We ran MACE-MPA-0 (machine-learned potential) on Ga₄Ge (R3̄m) and found that its volume is 24.6 A^3/atom. Experimentally, unstrained Cu2HgI4 (I-42m) has a volume of 32.45 Å³/atom (diffraction). We ran LDA on beta-copper mercury iodide (I4̄2m) (+1.2% biaxial strain in the (100) plane) and found that its volume is 29.4 A^3/atom. As measured, Sb2S3 (Pnma) has a volume of 24.41 Å³/atom (diffraction). We ran revPBE+D3(BJ) on antimony sulfide (Sb₂S₃) (C2/m) and found that its volume is 22.4 A^3/atom. We ran PBE on CuZnPb2O6 (R3) and found that its volume is 12.7 A^3/atom. We ran PET-MAD-S 1.6 (machine-learned potential) on InAgRbCsCl₆ (F4̄3m) and found that its volume is 28.7 A^3/atom. Experiment gives CaTiO3 (Pnma) a volume of 11.17 Å³/atom (298 K, diffraction). We ran BLYP on cubic calcium titanate and found that its volume is 12.0 A^3/atom. When unstrained SiO2 (P3221) is measured, the volume is 12.56 Å³/atom (diffraction). We ran Tersoff (force field) on silica (SiO₂) (Pna2₁) (-0.75% uniaxial strain along [001]) and found that its volume is 15.7 A^3/atom. When Ga₅P₂As₃ (R3m) (-3% biaxial strain in the (0001) plane) is calculated with PBEsol, the volume is 20.6 A^3/atom. When BST50 (BaSrTi₂O₆) (Amm2) (+1.2% biaxial strain in the (001) plane) is calculated with r2SCAN, the volume is 12.7 A^3/atom. We ran PBE on cubic perovskite cesium magnesium fluoride and found that its volume is 15.5 A^3/atom. We ran PET-OMat-S (machine-learned potential) on CoAl (R-3m) (-1% biaxial strain in the (0001) plane) and found that its volume is 12.6 A^3/atom. In experiments on Zr3GeO8 (I-42m), the volume is 10.91 Å³/atom (diffraction). When Zr₃GeO₈ (I4̄2m) is calculated with rigid-ion Morse (force field), the volume is 11.1 A^3/atom. When CdCa₃F₈ (Cmmm) (-3% uniaxial strain along [001]) is calculated with PBE, the volume is 13.8 A^3/atom. When CdMgPCl (Pmm2) is calculated with PET-OMat-S (machine-learned potential), the volume is 27.4 A^3/atom. We ran SevenNet-0 (machine-learned potential) on Sn₂Ag₂Ni₃Pd (Pm) (+1.5% biaxial strain in the (010) plane) and found that its volume is 15.8 A^3/atom. We ran Stillinger-Weber (force field) on Zn₂SSe (P3m1) and found that its volume is 21.3 A^3/atom. When Ge₂Si₅ (Cm) (at 2 GPa) is calculated with PBEsol, the volume is 20.4 A^3/atom. When CuAgI₂ (P3m1) is calculated with PBEsol, the volume is 29.6 A^3/atom. We ran vdW-DF-cx on Rb2Au2Ti2PN3 (Fmm2) and found that its volume is 23.6 A^3/atom. In the lab, unstrained Si3N4 (P63/m) shows a volume of 10.40 Å³/atom (295 K, diffraction). When β-Si3N4 (P63/m) (+2% biaxial strain in the (10-10) plane) is calculated with PBE, the volume is 10.9 A^3/atom. When Ti₂YLuO₆ (P4/mmm) is calculated with PBE, the volume is 11.7 A^3/atom. We ran GFN1-xTB (tight binding) on AlB₃N₄ (Imm2) (remark: doubtful: it relaxed to a cell whose proportions differ from the given one's by over 8%) and found that its volume is 11.5 A^3/atom. We ran PBE+D3(BJ) on V₂WNbSe₈ (P3m1) (at 6 GPa) and found that its volume is 18.2 A^3/atom. When MnNiO2 (P2/m) is calculated with PBE, the volume is 10.0 A^3/atom. When Hf₃SiO₈ (C2/m) is calculated with MACE-MPA-0 (machine-learned potential), the volume is 11.4 A^3/atom. When Pt3In (Pm-3m) is measured, the volume is 15.86 Å³/atom (diffraction). When L12 Pt3In (Pm-3m) is calculated with SevenNet-l3i5 (machine-learned potential), the volume is 16.7 A^3/atom. When Al₂Sc₃N₅ (C2/m) (+0.75% uniaxial strain along [100]) is calculated with PBEsol, the volume is 10.1 A^3/atom. When germanium nitride (Ge₃N₄) (P31c) (-2% biaxial strain in the (10-10) plane) is calculated with PBEsol, the volume is 12.2 A^3/atom. We ran LDA on Si₂CGe (Cm) and found that its volume is 14.6 A^3/atom. Experimentally, InAs (F-43m) has a volume of 27.79 Å³/atom (diffraction). We ran PBE on indium arsenide (InAs) and found that its volume is 29.4 A^3/atom. We ran r2SCAN+D3(BJ) on TiSiP₂I₂ (Pm) (at 2 GPa) and found that its volume is 24.0 A^3/atom. When NbWCSi (R3m) (+1.2% biaxial strain in the (0001) plane) is calculated with PBEsol, the volume is 13.5 A^3/atom.